Relaxed structures from a DFT study of Nb on Zn's site in ZnTe (F-43m)

They can include metastable forms and reference structures, such as a clean host or a free molecule. Learned potentials proposed many of the starting structures, and made any amorphous part.

A periodic cell (1 Nb, 27 Te and 26 Zn atoms, charge -2, net moment 5 μB), relaxed in DD-RSH-CAM with forces of up to 0.14 eV/Å left:
54
Lattice="9.1221 0 -9.1221 0 9.1221 -9.1221 9.1221 9.1221 0" pbc="T T T"
Zn 15.264 15.237 -18.181
Te 13.684 13.689 -16.756
Te 16.791 16.795 -16.787
Te 10.867 10.716 -16.484
Zn 18.192 15.24 -15.262
Zn 9.125 12.118 -15.219
Zn 15.191 12.2 -15.199
Zn 12.173 15.176 -15.195
Zn 15.242 18.179 -15.24
Te 10.636 7.557 -13.681
Te 7.585 10.617 -13.688
Te 13.693 10.677 -13.673
Te 10.617 13.692 -13.677
Te 16.74 13.703 -13.698
Te 13.681 16.712 -13.685
Zn 9.129 9.118 -12.179
Zn 6.083 12.143 -12.155
Zn 12.17 12.2 -12.171
Zn 15.194 15.187 -12.169
Zn 12.14 6.06 -12.132
Zn 9.18 15.236 -12.105
Zn 12.121 18.179 -12.128
Te 16.524 10.716 -10.852
Te 4.548 10.616 -10.657
Te 10.627 4.524 -10.634
Te 7.6 7.594 -10.643
Te 13.688 7.56 -10.631
Te 10.65 10.634 -10.649
Te 7.599 13.683 -10.643
Te 13.671 13.701 -10.619
Te 10.575 16.793 -10.58
Zn 12.101 15.24 -9.176
Nb 9.137 0.415 -9.109
Zn 9.123 6.072 -9.121
Zn 6.062 9.118 -9.117
Zn 12.182 9.117 -9.125
Zn 3.009 12.109 -9.115
Zn 15.217 12.127 -9.14
Zn 9.121 12.167 -9.122
Te 7.61 4.524 -7.615
Te 4.56 7.558 -7.609
Te 10.645 7.591 -7.599
Te 7.592 10.634 -7.595
Te 13.696 10.621 -7.591
Te 10.643 13.679 -7.6
Zn 6.108 6.06 -6.107
Zn 9.116 9.117 -6.064
Zn 12.163 12.143 -6.085
Zn 3.123 9.062 -5.997
Te 4.561 4.55 -4.56
Te 7.611 7.559 -4.558
Te 10.653 10.621 -4.554
Zn 6.023 9.067 -3.099
Zn 9.107 12.133 -3.038

A periodic cell (1 Nb, 27 Te and 26 Zn atoms, charge -3), relaxed in DD-RSH-CAM with forces of up to 0.12 eV/Å left:
54
Lattice="9.1221 0 -9.1221 0 9.1221 -9.1221 9.1221 9.1221 0" pbc="T T T"
Zn 15.264 15.271 -18.03
Nb 9.732 9.682 -17.647
Te 13.589 13.588 -16.944
Te 16.866 16.895 -16.707
Te 11.233 11.05 -16.134
Zn 12.128 14.98 -15.255
Zn 14.991 12.162 -15.231
Zn 9.029 6.122 -15.118
Zn 15.19 18.189 -15.149
Te 10.438 13.592 -13.792
Te 13.618 16.616 -13.765
Te 13.675 10.479 -13.707
Te 16.621 13.641 -13.732
Te 10.656 7.569 -13.601
Te 7.543 10.648 -13.608
Zn 12.149 12.163 -12.393
Zn 6.083 6.111 -12.178
Zn 3.12 9.073 -12.189
Zn 9.151 9.166 -12.154
Zn 9.086 3.172 -12.138
Zn 12.287 6.201 -12.077
Zn 6.177 12.294 -12.087
Zn 9.359 15.277 -12.115
Zn 15.344 9.39 -12.039
Te 13.648 13.643 -10.762
Te 10.707 4.66 -10.651
Te 4.657 10.655 -10.712
Te 7.616 7.618 -10.641
Te 13.829 7.701 -10.562
Te 10.68 10.702 -10.64
Te 7.688 13.823 -10.576
Te 10.683 16.901 -10.514
Te 16.941 10.73 -10.442
Zn 6.119 3.172 -9.18
Zn 3.148 6.128 -9.227
Zn 9.159 6.118 -9.099
Zn 6.109 9.171 -9.104
Zn 12.21 9.188 -9.097
Zn 9.175 12.236 -9.089
Te 7.605 4.658 -7.555
Te 4.659 7.577 -7.597
Te 10.69 7.636 -7.568
Te 7.627 10.705 -7.576
Te 13.746 10.719 -7.572
Te 10.692 13.803 -7.571
Zn 2.124 8.207 -7.009
Zn 8.414 2.185 -6.921
Zn 3.087 3.135 -6.054
Zn 6.184 6.203 -5.973
Zn 9.168 9.191 -6.044
Te 4.627 4.646 -4.513
Te 10.694 10.722 -4.511
Te 7.701 7.702 -4.429
Zn 2.226 2.192 -0.715

A periodic cell (1 Nb, 27 Te and 26 Zn atoms, charge -2, net moment 1 μB), relaxed in DD-RSH-CAM with forces of up to 0.25 eV/Å left:
54
Lattice="9.1221 0 -9.1221 0 9.1221 -9.1221 9.1221 9.1221 0" pbc="T T T"
Zn 15.199 15.228 -18.099
Nb 9.564 9.641 -17.715
Te 13.565 13.568 -16.942
Te 16.851 16.796 -16.783
Te 11.095 11.1 -16.172
Zn 12.235 15.098 -15.305
Zn 14.971 12.13 -15.247
Zn 18.151 15.187 -15.148
Te 13.606 10.431 -13.78
Te 16.612 13.595 -13.756
Te 13.72 16.686 -13.784
Te 7.588 10.661 -13.664
Te 10.624 7.536 -13.642
Te 10.68 13.808 -13.557
Zn 12.265 12.08 -12.283
Zn 9.152 9.14 -12.176
Zn 15.232 15.206 -12.204
Zn 12.242 18.182 -12.219
Zn 9.072 3.149 -12.148
Zn 12.238 6.136 -12.13
Zn 15.248 9.319 -12.115
Zn 9.232 15.387 -11.994
Te 10.698 4.598 -10.654
Te 7.627 7.59 -10.659
Te 4.638 10.644 -10.72
Te 10.669 10.671 -10.657
Te 13.733 13.626 -10.703
Te 13.771 7.649 -10.617
Te 7.646 13.772 -10.604
Te 16.87 10.645 -10.532
Te 10.712 16.925 -10.468
Zn 3.151 6.093 -9.21
Zn 6.14 3.053 -9.127
Zn 9.169 6.086 -9.118
Zn 6.112 9.142 -9.146
Zn 12.187 9.135 -9.136
Zn 9.149 12.2 -9.114
Te 7.596 4.63 -7.569
Te 4.63 7.608 -7.608
Te 10.667 7.62 -7.583
Te 7.602 10.677 -7.599
Te 13.69 10.678 -7.598
Te 10.67 13.763 -7.61
Zn 2.102 8.289 -7.026
Zn 3.044 3.102 -6.072
Zn 15.256 9.117 -6.141
Zn 9.145 9.18 -6.066
Zn 6.134 6.188 -6.013
Zn 9.063 3.21 -5.927
Te 4.603 4.604 -4.56
Te 7.665 7.679 -4.476
Te 10.671 10.69 -4.519
Zn 6.144 3.128 -3.015
Zn 2.212 2.123 -0.74

A periodic cell (27 Te and 27 Zn atoms), relaxed in DD-RSH-CAM:
54
Lattice="9.1221 0 -9.1221 0 9.1221 -9.1221 9.1221 9.1221 0" pbc="T T T"
Te 13.66 13.647 -16.757
Te 10.623 10.615 -16.742
Te 16.709 16.703 -16.727
Te 10.624 7.569 -13.685
Te 7.578 10.615 -13.694
Te 13.658 10.602 -13.706
Te 10.607 13.647 -13.705
Te 16.69 13.647 -13.716
Te 13.645 16.679 -13.72
Zn 12.165 6.085 -12.152
Zn 9.095 9.095 -12.176
Zn 12.129 12.124 -12.198
Zn 6.088 12.156 -12.156
Zn 9.122 15.188 -12.171
Zn 15.165 15.17 -12.199
Te 10.628 4.542 -10.663
Te 7.567 7.557 -10.674
Te 4.55 10.616 -10.663
Te 10.617 10.61 -10.657
Te 16.711 10.629 -10.654
Te 13.648 13.646 -10.676
Te 10.639 16.703 -10.655
Te 13.684 7.594 -10.638
Te 7.603 13.67 -10.641
Zn 9.096 6.059 -9.146
Zn 6.068 9.097 -9.145
Zn 12.148 9.115 -9.122
Zn 9.122 12.148 -9.121
Zn 15.179 12.154 -9.138
Zn 6.072 15.188 -9.122
Zn 12.157 15.182 -9.135
Te 7.579 4.542 -7.615
Te 4.558 7.57 -7.617
Te 10.617 7.573 -7.626
Te 7.587 10.611 -7.623
Te 13.665 10.631 -7.606
Te 10.641 13.662 -7.603
Zn 9.088 3.008 -6.106
Zn 3.057 3.057 -6.066
Zn 12.124 6.034 -6.119
Zn 6.092 6.086 -6.077
Zn 3.013 9.085 -6.107
Zn 9.123 9.117 -6.093
Zn 15.176 9.103 -6.09
Zn 6.045 12.124 -6.112
Zn 9.107 15.181 -6.087
Te 7.606 7.595 -4.559
Te 10.639 10.633 -4.576
Te 4.574 4.563 -4.548
Zn 12.154 9.104 -3.065
Zn 9.105 12.154 -3.063
Zn 6.072 9.118 -3.049
Zn 3.015 3.009 -0.031
Zn 9.102 9.099 -0.018

A periodic cell (1 Nb, 27 Te and 26 Zn atoms, charge -2, net moment 1 μB), relaxed in HSE06:
54
Lattice="9.1221 0 -9.1221 0 9.1221 -9.1221 9.1221 9.1221 0" pbc="T T T"
Zn 15.197 15.225 -18.111
Nb 9.594 9.638 -17.721
Te 13.584 13.589 -16.91
Te 16.844 16.791 -16.786
Te 11.065 11.116 -16.168
Zn 6.147 9.123 -15.26
Zn 12.245 15.114 -15.293
Zn 14.996 12.148 -15.24
Zn 18.153 15.193 -15.153
Te 13.626 10.48 -13.763
Te 13.736 16.694 -13.774
Te 10.624 7.538 -13.655
Te 7.594 10.668 -13.653
Te 16.631 13.613 -13.748
Te 10.682 13.807 -13.565
Zn 12.26 12.095 -12.269
Zn 9.073 3.139 -12.155
Zn 6.117 6.083 -12.196
Zn 9.157 9.137 -12.176
Zn 12.248 18.185 -12.222
Zn 12.223 6.132 -12.128
Zn 15.241 9.31 -12.123
Zn 9.224 15.377 -12.006
Te 10.686 4.584 -10.658
Te 7.629 7.596 -10.655
Te 4.626 10.635 -10.72
Te 10.67 10.669 -10.653
Te 13.736 13.633 -10.694
Te 13.76 7.645 -10.622
Te 7.644 13.764 -10.603
Te 16.862 10.646 -10.543
Te 10.725 16.901 -10.496
Zn 3.146 6.084 -9.208
Zn 6.145 3.054 -9.126
Zn 9.171 6.091 -9.123
Zn 6.1 9.142 -9.143
Zn 12.186 9.136 -9.133
Zn 9.146 12.197 -9.11
Te 7.599 4.632 -7.57
Te 4.617 7.593 -7.62
Te 10.67 7.617 -7.583
Te 7.596 10.673 -7.601
Te 13.7 10.676 -7.597
Te 10.67 13.748 -7.606
Zn 2.102 8.301 -7.031
Zn 3.05 3.094 -6.07
Zn 9.143 9.179 -6.071
Zn 6.127 6.184 -6.021
Zn 9.052 3.213 -5.926
Te 4.602 4.604 -4.553
Te 7.658 7.676 -4.483
Te 10.671 10.68 -4.527
Zn 6.133 3.121 -3.01
Zn 2.182 2.092 -0.74

A periodic cell (1 Nb, 27 Te and 26 Zn atoms, charge -3), relaxed in HSE06 with forces of up to 0.12 eV/Å left:
54
Lattice="9.1221 0 -9.1221 0 9.1221 -9.1221 9.1221 9.1221 0" pbc="T T T"
Zn 15.273 15.283 -18.051
Nb 9.735 9.691 -17.648
Te 13.633 13.636 -16.877
Te 16.862 16.884 -16.708
Te 11.214 11.104 -16.153
Zn 15.024 12.175 -15.21
Zn 12.147 15.025 -15.236
Zn 15.196 18.194 -15.152
Zn 9.046 6.122 -15.132
Te 13.682 10.514 -13.7
Te 10.506 13.64 -13.747
Te 16.652 13.657 -13.719
Te 13.638 16.645 -13.744
Te 10.646 7.559 -13.599
Te 7.547 10.651 -13.626
Zn 12.172 12.176 -12.36
Zn 6.086 6.107 -12.175
Zn 3.115 9.078 -12.183
Zn 9.139 9.162 -12.162
Zn 9.089 3.165 -12.137
Zn 12.272 6.186 -12.079
Zn 15.328 9.374 -12.055
Zn 6.168 12.276 -12.096
Zn 9.336 15.287 -12.107
Te 4.638 10.659 -10.708
Te 13.662 13.659 -10.729
Te 10.703 4.638 -10.649
Te 7.617 7.611 -10.641
Te 13.813 7.696 -10.572
Te 10.676 10.69 -10.65
Te 7.68 13.808 -10.583
Te 16.917 10.722 -10.466
Te 10.681 16.887 -10.519
Zn 6.122 3.165 -9.175
Zn 3.134 6.127 -9.21
Zn 9.153 6.103 -9.105
Zn 6.1 9.165 -9.117
Zn 12.202 9.183 -9.101
Zn 9.164 12.22 -9.098
Te 7.609 4.636 -7.558
Te 4.662 7.566 -7.606
Te 10.681 7.627 -7.579
Te 7.616 10.691 -7.582
Te 13.742 10.708 -7.577
Te 10.684 13.775 -7.578
Zn 2.149 8.265 -6.984
Zn 8.395 2.159 -6.948
Zn 3.088 3.125 -6.052
Zn 9.163 9.184 -6.054
Zn 6.184 6.187 -5.989
Te 4.627 4.641 -4.513
Te 10.689 10.711 -4.516
Te 7.691 7.697 -4.445
Zn 2.194 2.163 -0.734

A periodic cell (1 Nb, 27 Te and 26 Zn atoms, charge +1, net moment 2 μB), relaxed in HSE06 with forces of up to 0.20 eV/Å left:
54
Lattice="9.1221 0 -9.1221 0 9.1221 -9.1221 9.1221 9.1221 0" pbc="T T T"
Te 10.661 10.679 -16.708
Te 13.68 13.672 -16.713
Te 16.646 16.659 -16.645
Te 10.649 7.603 -13.676
Te 7.611 10.639 -13.669
Te 13.681 10.664 -13.684
Te 10.654 13.671 -13.685
Te 16.714 13.673 -13.682
Te 13.682 16.722 -13.683
Zn 6.09 6.096 -12.153
Zn 9.123 9.122 -12.15
Zn 12.153 12.157 -12.15
Te 16.696 10.691 -10.666
Te 13.684 13.672 -10.651
Te 10.725 16.659 -10.717
Te 10.645 4.571 -10.644
Te 7.603 7.593 -10.639
Te 13.676 7.602 -10.649
Te 4.576 10.639 -10.633
Te 10.64 10.629 -10.64
Te 7.607 13.671 -10.637
Zn 6.049 3.085 -9.077
Zn 3.085 6.049 -9.076
Zn 9.122 6.092 -9.12
Zn 6.092 9.122 -9.119
Zn 12.152 9.121 -9.121
Zn 9.122 12.151 -9.12
Nb 9.115 18.184 -9.131
Te 7.598 4.571 -7.596
Te 4.568 7.601 -7.592
Te 10.638 7.593 -7.604
Te 7.601 10.629 -7.602
Te 13.666 10.637 -7.61
Te 10.635 13.669 -7.607
Zn 3.041 3.046 -6.077
Zn 6.075 6.081 -6.07
Zn 12.155 6.096 -6.088
Zn 3.071 9.11 -6.05
Zn 9.121 9.121 -6.09
Zn 6.093 12.158 -6.091
Zn 6.042 0.063 -6.039
Zn 9.087 3.081 -6.05
Zn 0.043 6.051 -6.038
Te 4.559 4.546 -4.56
Te 7.595 7.601 -4.564
Te 10.631 10.636 -4.573
Zn 3.084 0.062 -3.08
Zn 0.04 3.085 -3.071
Zn 9.086 6.049 -3.08
Zn 6.05 9.11 -3.071
Zn 6.081 3.047 -3.041
Zn 3.048 6.081 -3.046
Zn 3.073 3.083 -0.037
Zn 6.041 6.05 -0.039

A periodic cell (1 Nb, 27 Te and 26 Zn atoms, charge +1, net moment 2 μB), relaxed in DD-RSH-CAM with forces of up to 0.16 eV/Å left:
54
Lattice="9.1221 0 -9.1221 0 9.1221 -9.1221 9.1221 9.1221 0" pbc="T T T"
Te 10.657 10.677 -16.713
Te 13.684 13.675 -16.711
Te 16.648 16.668 -16.647
Te 10.649 7.603 -13.676
Te 7.612 10.638 -13.668
Te 13.681 10.665 -13.683
Te 10.656 13.674 -13.682
Te 16.711 13.676 -13.685
Te 13.683 16.719 -13.684
Zn 6.091 6.094 -12.152
Zn 12.152 12.155 -12.15
Zn 9.124 9.121 -12.149
Te 16.701 10.69 -10.661
Te 13.681 13.674 -10.653
Te 10.724 16.666 -10.714
Te 10.644 4.57 -10.643
Te 7.603 7.593 -10.639
Te 13.675 7.602 -10.649
Te 4.576 10.638 -10.632
Te 10.639 10.63 -10.64
Te 7.607 13.668 -10.638
Zn 6.047 3.085 -9.078
Zn 3.082 6.049 -9.075
Zn 9.122 6.091 -9.12
Zn 6.093 9.121 -9.119
Zn 12.151 9.12 -9.122
Zn 9.122 12.15 -9.121
Nb 9.115 18.183 -9.132
Te 7.6 4.57 -7.597
Te 4.569 7.602 -7.592
Te 10.637 7.593 -7.604
Te 7.602 10.629 -7.602
Te 13.665 10.636 -7.611
Te 10.635 13.666 -7.606
Zn 3.041 3.044 -6.075
Zn 6.076 6.079 -6.071
Zn 12.154 6.094 -6.089
Zn 3.069 9.11 -6.052
Zn 9.12 9.12 -6.091
Zn 6.093 12.156 -6.091
Zn 6.041 0.063 -6.038
Zn 9.089 3.081 -6.049
Zn 0.043 6.052 -6.041
Te 4.559 4.547 -4.56
Te 7.595 7.602 -4.564
Te 10.63 10.635 -4.573
Zn 3.086 0.062 -3.082
Zn 0.038 3.086 -3.073
Zn 9.085 6.05 -3.077
Zn 6.051 9.111 -3.069
Zn 6.08 3.045 -3.042
Zn 3.047 6.079 -3.046
Zn 3.075 3.083 -0.035
Zn 6.044 6.052 -0.04
